Calculated properties

HSE06 run on WBSe3 (space group R3m) finished: calculated band-gap energy = 1.7 eV
r2SCAN+rVV10 run on AgPbBiO2Te (space group P4/nmm) finished: mass density = 9.26 g/cm³, energy above the lowest-energy combination of other phases = 16 meV atom⁻¹, atomization energy per atom = 3.70 eV/atom
r2SCAN+rVV10 run on MoPb6KS24 (space group No. 6) finished: mass density = 4.34 g/cm³, energy above the lowest-energy combination of other phases = 156 meV atom⁻¹, atomization energy per atom = 3.35 eV/atom, density of states at the Fermi level = 0.22 per eV per atom
r2SCAN run on Mn3Co4Al (space group I4/mmm) finished: ΔE_f = -0.2 eV/atom
r2SCAN run on Ga2CuAgO4 (space group No. 187) finished: ΔE_f = -1.5 eV/atom
r2SCAN run on Co4AlB4 (space group Immm) (remark: the magnetic order is undecided) finished: net magnetic moment μ = 0.0 μB/atom
r2SCAN+rVV10 run on Be3HgTe4 (space group No. 115) finished: ΔE_f = -0.3 eV/atom
QSGW run on BiIrS (space group P213) finished: smallest direct gap from quasiparticle self-consistent GW = 1.65 eV
HSE06 run on ZnPb2Si2O7 (space group No. 70) finished: calculated band-gap energy = 4.5 eV
r2SCAN run on NiCr3Ru4B8O24 (space group No. 2) (remark: the magnetic order is undecided) finished: net magnetic moment μ = 0.1 μB/atom
r2SCAN run on Sn2Ti2Ga2O9 (space group No. 55) finished: net magnetic moment μ = 0.0 μB/atom
the study of a defect (r2SCAN+rVV10, against HSE06's band edges) run on Al4In8SbAs11 (space group No. 6), interstitial H (H_i) finished: defect formation energy E_f (E_F at midgap, most favorable chemical potentials) = 1.79 eV
r2SCAN run on Se6S (space group No. 5) finished: net magnetic moment μ = 0.0 μB/atom
r2SCAN run on (123) CoTc2MoTh2Si4 surface (space group No. 72) finished: workfunction = 4.0 eV
PBEsol run on Cu2YCsOI4 (space group No. 51) finished: cell volume per atom = 31 Å^3/atom
r2SCAN+rVV10 run on WCu2Te4 (space group No. 50), neutral Cu vacancy (VCu) finished: total magnetic moment difference (cell with one vacancy minus perfect cell) = 0.00 Bohr magnetons
G0W0 with spin-orbit coupling run on orthorhombic mercuric oxide finished: calculated band-gap energy = 2.4 eV [measured: band gap 1.9 eV (powder)]
r2SCAN run on GdHf16VC9N36 (space group No. 8) finished: shear modulus μ = 32 GPa, E-modulus = 90 GPa
r2SCAN run on MnCoOsAl (space group F-43m) finished: cell volume per atom = 13 Å^3/atom
PBEsol run on In5IrSm3 (space group No. 189) finished: ΔE_f = -0.6 eV/atom
G₀W₀@r2SCAN (with r2SCAN's spin-orbit coupling added) run on GaTe (space group R-3m) finished: minimum vertical band gap from one-shot GW with spin-orbit coupling = 1.47 eV, smallest vertical gap minus band gap by single-shot GW including spin-orbit effects = 0.46 eV
r2SCAN+U run on VCa3O4 (space group No. 65) finished: net magnetic moment μ = 0.0 μB/atom
r2SCAN run on TaZr3Ca23RbO32 (space group No. 38) finished: incompressibility = 105 GPa
r2SCAN run on W2KO5 (space group No. 62) finished: net magnetic moment μ = 0.0 μB/atom
HSE06+D3 run on AlGaSc2S6 (space group No. 160) finished: calculated E_g^dir = 2.62 eV, calculated fundamental gap including spin–orbit effects = 2.45 eV, mass density = 3.10 g/cm³, energy above the lowest-energy combination of other phases = 37 meV atom⁻¹
BEEF-vdW, on RPBE's structures run on Ag8ZnGa7O16 (space group R-3m), (01-12) surface, slab: large finished: BEEF-vdW oxygen adsorption energy E_ads = 3.13 eV, ΔE_OOH* (BEEF-vdW) = 4.12 eV, ΔE_O* − ΔE_OOH* (BEEF-vdW) = -0.98 eV
HSE06 run on GaIn6GdSe20 (space group No. 1) finished: calculated band-gap energy = 1.9 eV
r2SCAN+U run on AuPt7Cu6Ca2O24 (space group No. 2) (remark: the magnetic order is undecided) finished: net magnetic moment μ = 0.1 μB/atom
the study of doping limits (r2SCAN, against HSE06's band edges) run on zincblende GeSi finished: n-type Fermi-level pinning position below the conduction band edge = -0.68 eV, p-type Fermi-level pinning energy above the valence-band maximum = -1.50 eV, lower of the n-type and p-type doping limits = -1.50 eV
r2SCAN+rVV10 run on U2V2O9(SeO4)2 (space group P-1) finished: mass density = 4.72 g/cm³, energy above the lowest-energy combination of other phases = 43 meV atom⁻¹, atomization energy per atom = 5.38 eV/atom
r2SCAN run on (100) AuCs2Si surface (space group No. 121) finished: surface energy σ = 0.1 J/m²
r2SCAN run on ScCo2Sb (space group Fm-3m), (111) surface finished: surface energy σ = 2.0 J/m²